ScCoNiGe2 (I-4m2), (100) surface, 7.6 Å film by LDA (remark: doubtful: it includes the strain energy of another functional's geometry) -> γ<sub>surf</sub> 1.9 J/m²
YZnGa<sub>3</sub> (I4mm, No. 107) by LDA (remark: doubtful: it includes the strain energy of another functional's geometry) -> enthalpy of formation -0.4 eV atom⁻¹
α-Zr<sub>2</sub>N<sub>2</sub>S, C<sub>N</sub> defect, substitution level 1/12 by TASK -> calculated widest DOS gap near the Fermi level E<sub>F</sub> 1.055 eV, calculated HOMO-LUMO gap 0.000 eV; vs experiment: Zr2N2S (P63/mmc): optical gap = 2.9 eV (film, nanostructure, 99 nm, ellipsometry)
Ru3PdAl4 (Pmmm), neutral Ru-on-Al antisite (next to 6 Al and 8 Ru), 32-atom cell by r²SCAN -> mean outward relaxation of the nearest neighbours around the defect -0.003 angstrom, maximum change in position of a host atom 0.041 angstrom
SrAg<sub>2</sub>Al<sub>3</sub> (P6/mmm, No. 191) by HSE06 -> DOS near E<sub>F</sub> (about ±0.4 eV) 0.237 states/eV per atom
Rh<sub>6</sub>Zn<sub>5</sub>B (Immm, No. 71), (001) surface plane, 12.2 Å thick film by r²SCAN -> mean nearest-neighbor separation 2.425 angstrom, vertical distance between the film's topmost and bottommost nuclei 10.79 angstrom, shortest nearest-neighbor distance 2.227 angstrom
Cs<sub>3</sub>KTe<sub>2</sub>Cl<sub>8</sub>I<sub>4</sub> (P-4m2, No. 115) by SevenNet-l3i5 (machine-learned potential) -> V/N 39 Å³ per atom
Nb<sub>2</sub>Se (P4/nmm, No. 129) by r²SCAN -> DOS near E<sub>F</sub> (about ±0.4 eV) 0.562 states/eV per atom
Pt<sub>3</sub>Cu<sub>5</sub> (R-3m, No. 166), Pt<sub>Cu</sub><sup>×</sup> defect (site 2 of 3), 32-atom cell, Cu-rich growth conditions by HSE06 (remark: doubtful: it includes the strain energy of another functional's geometry) -> formation energy 0.1 eV
Ti<sub>2</sub>Nb (I4/mmm, No. 139), (001) surface plane, 8.7 Å thick film by HSE06 -> workfunction 3.4 eV
YRuCu (C2/m, No. 12), Ti<sub>Y</sub> defect, substitution level 1/12 by BEEF-vdW (remark: doubtful: it includes the strain energy of another functional's geometry) -> ΔE<sub>sub</sub> 0.9 eV
Al4Zr3O12 (R-3) by rigid-ion Morse (force field) -> shear modulus (VRH average) 121.6 GPa, aggregate Young's modulus Y (VRH) 315.1 GPa, elastic stiffness coefficient c<sub>11</sub> 430.5 GPa, elastic stiffness coefficient c<sub>12</sub> 193.7 GPa, elastic stiffness coefficient c<sub>13</sub> 176.5 GPa, elastic stiffness coefficient c<sub>33</sub> 369.6 GPa
GeO2 (Cc), (010) surface, 13.4 Å film by rSCAN (remark: doubtful: it includes the strain energy of another functional's geometry) -> γ<sub>surf</sub> 1.0 J/m²
AuCu (R-3m) by EAM (force field) (remark: doubtful: it relaxed to a cell whose proportions differ from the given one's by over 8%) -> V/N 14 Å³ per atom; vs experiment: AuCu (P4/mmm): volume = 14.39 Å³/atom (diffraction)
Hf2VN3 (P-3m1), (10-10) surface, 5.4 Å film by r²SCAN+SOC (remark: doubtful) -> calculated VBM–CBM gap 0.0 eV
K<sub>3</sub>TiCl<sub>6</sub> (R-3, No. 148) by HSE06 -> V/N 30 Å³ per atom